First-principles data

r²SCAN+rVV10 run on antimony trisulfide (Sb2S3) (Pnn2) finished: theoretical density = 4.34 g/cc, decomposition energy (negative if stable) = 38 meV atom⁻¹, cohesive energy per atom = 3.24 eV atom⁻¹ [measured: Sb2S3 (Pnma): cohesive energy = 3.12 eV per atom (heats of formation); Sb2S3 (orthorhombic, Pnma): density = 4.6 g/cm³]
r²SCAN+rVV10 run on Na2B3O (I4/mmm) finished: theoretical density = 2.62 g/cc, decomposition energy (negative if stable) = 34 meV atom⁻¹, cohesive energy per atom = 4.87 eV atom⁻¹
hybrid DFT (HSE06) run on Rb2MgSnO4 (Pnnm) finished: calculated smallest valence-to-conduction band separation at the same k-point = 4.48 eV
DFT (PBE) run on SmPd2In (Fm-3m) (remark: 4f moments left out) finished: net magnetization = 0.00 μ_B/atom
r²SCAN+rVV10 run on PbYCl5 (C2) finished: net magnetization = 0.00 μ_B/atom
r²SCAN+U run on MgMn(CO3)2 (R32) finished: enthalpy of formation = -2.08 eV atom⁻¹
r²SCAN+rVV10 run on Bi3O4Br (P2/c) finished: volume = 19.2 Å3/atom [measured: Bi3O4Br (Pnna): volume = 19.23 Å³/atom (diffraction)]
DFT (PBE) run on Cs3MgCl5 (I4/mcm) finished: calculated band gap = 4.46 eV
RPBE run on MgCo2NiC (P4/mmm), compare: mixture finished: V_0 (RPBE) = 11.08 Å3/atom, ΔE_f (RPBE) = -0.058 eV atom⁻¹, maximum local magnetic moment (RPBE) = 0.00 Bohr magnetons
DFT (r2SCAN) run on CaAlSiN3 (Cc) finished: theoretical density = 3.25 g/cc, decomposition energy (negative if stable) = -27 meV atom⁻¹, cohesive energy per atom = 5.65 eV atom⁻¹ [measured: CaAlSiN3 (Cmc21): density = 3.26 g/cm³ (Eu2+-activated phosphor)]
DFT (PBE) run on K2FeF6 (Fm-3m) finished: enthalpy of formation = -2.46 eV atom⁻¹
hybrid DFT (HSE06) run on half-Heusler yttrium palladium bismuthide finished: calculated band gap = 0.31 eV [measured: band gap = 0.1 eV (4.6 K, scanning tunnelling spectroscopy)]
DFT (r2SCAN) run on Li3Ru5Si2 (R-3m) finished: net magnetization = 0.00 μ_B/atom
r²SCAN+rVV10 run on KCuThTe3 (Cmcm) finished: volume = 32.6 Å3/atom
DFT (r2SCAN) run on LuCuMgTe3 (R3m) finished: enthalpy of formation = -0.94 eV atom⁻¹
hybrid DFT (HSE06) run on rock-salt CaSe (Fm-3m) finished: calculated smallest valence-to-conduction band separation at the same k-point = 4.01 eV [measured: smallest direct gap = 4.9 eV (NaCl structure, 2 K, at X)]